{"formula": "HfSiO4", "sg": "P63mc", "xc": "GGA-PBEsol", "enthalpy of formation [eV atom⁻¹]": -2.98, "observed": "HfSiO4 (hafnon (zircon structure), I41/amd): formation enthalpy = -2050.6 kJ/mol (298 K, drop solution calorimetry)"}
{"formula": "GeS", "sg": "Fm-3m", "case": "on the lattice of GeSe", "xc": "DFT-LDA", "polycrystalline shear modulus in the Voigt-Reuss-Hill approximation [GPa]": 43.18, "VRH-averaged elastic modulus E [GPa]": 98.51, "C11 [GPa]": 125.5, "C12 [GPa]": 5.78, "C44 [GPa]": 34.63, "Poisson's ratio (Voigt–Reuss–Hill average)": 0.141}
{"formula": "CoNi2Cu", "sg": "C2/m", "xc": "GGA-PBEsol", "V/N [A^3/atom]": 10.6}
{"formula": "t-ZrO2", "xc": "AM05", "V/N [A^3/atom]": 11.2, "observed": "volume = 11.13 Å³/atom (diffraction)"}
{"formula": "ZrCl4", "sg": "P2/c", "xc": "HSE06@PBE", "calculated E_gap [eV]": 5.16}
{"formula": "CoAl2", "sg": "Fddd", "xc": "GGA-PBEsol", "electronic DOS in a window of about ±0.4 eV centered on the Fermi energy [states/eV per atom]": 0.631}
{"formula": "Mg3Y2As4", "sg": "P-43m", "case": "+1.5% biaxial strain in the (001) plane, other dimensions held", "xc": "mBJ", "mh* (harmonic average over directions) [mₑ]": 0.618}
{"formula": "GeSiN2O", "sg": "Cm", "xc": "DFT-LDA", "calculated direct gap Eg,dir [eV]": 3.915}
{"formula": "Li3As", "sg": "P63/mmc", "xc": "MS2", "V/N [A^3/atom]": 15.6, "observed": "volume = 16.27 Å³/atom (diffraction)"}
{"formula": "MgIn2Te4", "sg": "I-4", "case": "on the lattice of CdIn2Te4", "xc": "HSE06 hybrid DFT", "calculated E_gap [eV]": 1.89}
{"formula": "Ir4Ni2Ge3", "sg": "Amm2", "xc": "GGA-PBEsol", "enthalpy of formation [eV atom⁻¹]": -0.12}
{"formula": "MgZnPI", "sg": "P3m1", "case": "+1.6% biaxial strain in the (0001) plane", "xc": "GGA-PBE", "remark": "without LO-TO splitting", "top zone-centre optical mode [1/cm]": 350}
{"formula": "Ge3Hf3N8", "sg": "P-6", "xc": "GGA-PBE", "mh* (harmonic average over directions) [mₑ]": 1.343}
{"formula": "CuCr2S4", "sg": "C2/m", "xc": "GGA-PBE", "remark": "not the ground state", "closest interatomic contact involving copper [Å]": 2.385}
{"formula": "TiSiO4", "sg": "Imm2", "xc": "r2SCAN meta-GGA", "enthalpy of formation [eV atom⁻¹]": -3.13}
{"formula": "PtNiGeSi", "sg": "Pm", "case": "-1% biaxial strain in the (010) plane", "xc": "PET-OMat-S (machine-learned potential)", "V/N [A^3/atom]": 14.4}